First-principles data

According to EAM (force field), CoMg2 (space group P6_222) (remark: doubtful: it relaxed to a cell whose proportions differ from the given one's by over 8%) has a bulk modulus K of 66 GPa.

According to MACE-MPA-0 (machine-learned potential), Sn8NiCo (space group C222) has a bulk modulus K of 62 GPa.

At the MACE-MPA-0+D3(BJ) (machine-learned potential) level, ordered AlP0.5As0.5 (space group R3m) shows a bulk modulus K of 96 GPa.

At the PET-OMAD-S (machine-learned potential) level, Ta3VSi4 (space group Pmm2) shows a bulk modulus K of 184 GPa.

According to MACE-MPA-0 (machine-learned potential), NbKRb2O8 (space group I-42m) has a bulk modulus K of 37 GPa.

According to PET-OMAD-S (machine-learned potential), ZnPb2S2Se (space group P3m1) has a bulk modulus K of 62 GPa.

According to GFN1-xTB (tight binding), ordered Ge0.875Si0.125 (space group P3m1) has a bulk modulus K of 70 GPa.

At the DFT (r2SCAN) level, α-Sn shows a bulk modulus K of 43 GPa. In experiments on it, the bulk modulus is 42.5 GPa (semiconducting form).

At the SevenNet-0 (machine-learned potential) level, ordered ZnGe0.5Si0.5N2 (space group Pc) shows a bulk modulus K of 177 GPa.

According to SevenNet-l3i5 (machine-learned potential), ordered Mg0.2Hg0.6Zn0.2Te (space group Cm) has a bulk modulus K of 36 GPa.

At the SevenNet-l3i5 (machine-learned potential) level, TlCs4F5 (space group C2/m) shows a bulk modulus K of 21 GPa.

At the optB88-vdW level, cubic perovskite TaSrO3 (space group Pm-3m) shows a bulk modulus K of 190 GPa.

According to MACE-MPA-0 (machine-learned potential), CdMn4O8 (space group C2/m) has a bulk modulus K of 94 GPa.

At the MACE-MPA-0 (machine-learned potential) level, ordered PdSi0.25Ge0.75 (space group Pm) shows a bulk modulus K of 116 GPa.

According to MACE-MPA-0 (machine-learned potential), ScOH (space group Fddd) (on the lattice of InOH) has a bulk modulus K of 60 GPa.

At the DFT-PBEsol level, Ga2Zn4O7 (space group P6_3/mmc) shows a bulk modulus K of 165 GPa.

At the DFT-PBE level, ZnTe (space group F-43m) shows a bulk modulus K of 44 GPa. Measurements on ZnTe (F-43m) find a bulk modulus of 51 GPa.

According to PET-OMat-S (machine-learned potential), Pb3Si3CGe5 (space group P3m1) has a bulk modulus K of 52 GPa.

At the DFT (LDA) level, BiInLi2 (space group Fm-3m) (at 2 GPa) shows a bulk modulus K of 45 GPa.

At the PET-MAD-S 1.6 (machine-learned potential) level, CdZnSe2 (space group Pmc21) shows a bulk modulus K of 54 GPa.

According to MACE-MPA-0 (machine-learned potential), SrGa2 (space group P6/mmm) has a bulk modulus K of 42 GPa.

At the MACE-MPA-0 (machine-learned potential) level, PtCoFe2 (space group Cmmm) shows a bulk modulus K of 208 GPa.

According to SevenNet-l3i5 (machine-learned potential), NbZrN2 (space group P-6) has a bulk modulus K of 258 GPa.

At the SevenNet-l3i5+D3(BJ) (machine-learned potential) level, wurtzite CdTe (space group P63mc) shows a bulk modulus K of 41 GPa. In the lab, CdTe (zincblende, F-43m) shows a bulk modulus of 44.5 GPa.